Simulation summary

crystal & symmetry & case & functional & remark & result & measured \\
\hline
HfTiN2(100) surface & P4/nmm, tetragonal & film thickness 6.3 Å & DFT-PBEsol & - & electronic DOS in a window of about ±0.2 eV centered on the Fermi energy 0.533 states/eV per atom & - \\
InGaAlAs3 & P3m1, trigonal & - & DFT-PBE & - & V/N 25.6 Å³/atom & - \\
VCoAg(100) surface & Imm2, orthorhombic & film thickness 5.9 Å & DFT-PBE & doubtful & mean NN distance 2.343 Å; film thickness (nucleus to nucleus) 5.094 Å; minimum distance between any two atoms 2.221 Å & - \\
ZrSSe & P3m1 & sheet, 2 layers & PET-OMAD-S+D3(BJ) (machine-learned potential) & - & energy of cleavage 0.74 J m-2 & - \\
PtCuAl3 & P3m1 & - & DFT-PBE & - & electronic DOS in a window of about ±0.2 eV centered on the Fermi energy 0.205 states/eV per atom & - \\
Ti3NbCN3(010) surface & Cm, monoclinic & film thickness 6.0 Å & DFT-PBEsol & - & γ_surf 3.09 J m-2 & - \\
manganese(II) metaphosphate & P-31m, trigonal & - & DFT-PBEsol & - & V/N 9.2 Å³/atom & MnP2O6 (C2/c): volume = 12.59 Å³/atom (diffraction) \\
gold(I) bromide & P42/ncm, tetragonal & - & SCAN & doubtful & directionally averaged hole effective mass (harmonic mean) 0.575 m0 & - \\